Calculated properties

Calculations on Ga2Al2AsSb3 (space group Pm) with PET-MAD-S 1.6+D3(BJ) (machine-learned potential) yield a shear modulus (Hill average) of 31.90 GPa, a Young's modulus (Hill average) of 80.61 GPa, a Poisson's ratio (Hill average) of 0.263 and a Vickers hardness (empirical estimate) of 4.817 GPa.
Calculations on Si3C2Sn (space group Cmc21) with MACE-MPA-0 (machine-learned potential) yield a shear modulus (Hill average) of 50.22 GPa, a Young's modulus (Hill average) of 132.8 GPa, a highest zone-centre vibration of the computed cell of 606.7 cm⁻¹, a Poisson's ratio (Hill average) of 0.322, a longitudinal speed of sound in a polycrystal of 6.676 km/s and a transverse speed of sound in a polycrystal of 3.418 km/s.
Calculations on HgTe (space group F-43m) with DFT-PBEsol (remark: doubtful: the k-mesh, or the interpolation on it, may be too coarse) yield a shear modulus (Hill average) of 11.19 GPa, a Young's modulus (Hill average) of 30.89 GPa, an elastic constant C11 of 50.93 GPa, an elastic constant C12 of 39.16 GPa, an elastic constant C44 of 17.17 GPa and a Poisson's ratio (Hill average) of 0.381. When it is measured, the shear modulus is 14.7 GPa, the Young's modulus is 39.4 GPa (290 K, Hill average from single-crystal stiffnesses), the C11 is 54.8 GPa (zincblende, 290 K), the C12 is 38.1 GPa (zincblende, 290 K), the C44 is 20.4 GPa (single crystal, 290 K) and the Poisson's ratio is 0.344 (isotropic average of measured elastic constants).
Calculations on orthorhombic BaHfTe3 (space group Pnma) with DFT-PBEsol yield a shear modulus (Hill average) of 24.64 GPa and a Young's modulus (Hill average) of 62.90 GPa.